Computed values

orthorhombic Ag2AsOF5 (No. 44) by r²SCAN+rVV10 → density 4.47 g/cm3, E_hull (compound itself excluded from the hull) 86 meV/atom, energy of cohesion 3.47 eV atom⁻¹
Sr2Mg11Cd6 (R-3m) by r²SCAN → hyperbolic window width ΔE 0.00 eV, chroma 0.00, CIE L* 90, CIELAB a* 0.00, CIE b* 0.00, minimum ħω_p over polarizations 4.08 eV
rhombohedral Bi2SrO4 (No. 166) by r²SCAN+rVV10 → mean atomic volume 19.1 Å3/atom
SrHgO2 (P63/mmc) by HSE06 → magnetization M 0.00 Bohr magnetons per atom
wurtzite MnO by r²SCAN → maximum on-site magnetic moment 3.88 μB, saturation magnetization 0.00 T, E(lowest non-FM order) − E(FM) -225 meV per magnetic atom; vs lab value: MnO (rocksalt with rhombohedral distortion below the Neel temperature, Fm-3m): ordered moment 4.892 μB (for Mn)
rhombohedral NiFe3LiP12 (No. 148) by r²SCAN → mean atomic volume 13.7 Å3/atom
monoclinic InBi2S4I (No. 12) by r²SCAN+rVV10 → frequency of the softest optical mode at the Brillouin-zone center 40 cm^-1, highest zone-centre phonon wavenumber with the longitudinal-optical (LO) correction 291 cm^-1, mean infrared-active phonon frequency 78 cm^-1
trigonal LaTl2Te3 (No. 164) by r²SCAN+rVV10 → magnetization M 0.00 Bohr magnetons per atom
rhombohedral WTiLi2O6 (No. 146) by HSE06 → calculated E_gap 4.48 eV
orthorhombic GaNi3Hf3 (No. 63) by r²SCAN+rVV10 → spin polarization of the current (negative for minority spin) 0.0 %, v_F (rms) 2.76 10⁵ m/s, minimum plasma energy ħω_p over all directions 2.51 eV, electron mean free path–resistivity product λρ_0 11.8 10⁻¹⁶ Ω m², ρλ along the best axis 6.8 10⁻¹⁶ Ω m², resistivity times electron mean free path along the axis where the product is largest 20.3 10⁻¹⁶ Ω m²
tetragonal CdKAs (No. 129) by DD-RSH-CAM with spin-orbit coupling → calculated E_gap 0.98 eV
monoclinic NiFeSb4 (No. 10) by r²SCAN → v_F (rms) 5.82 10⁵ m/s
hexagonal AgMoLi2B4 (No. 187) by linear response in PBEsol → electron-phonon coupling strength 0.41
KICl2 (P4/mmm) by r²SCAN → optical permittivity ε_opt 3.33
trigonal AgLi2B (No. 164) by r²SCAN → mean atomic volume 13.9 Å3/atom
NaLi2P2 (I4/mmm) by r²SCAN → highest Γ-point phonon frequency without LO–TO splitting 517 cm^-1, lowest optical phonon frequency 159 cm^-1, root mean square phonon frequency ω_rms 286 cm^-1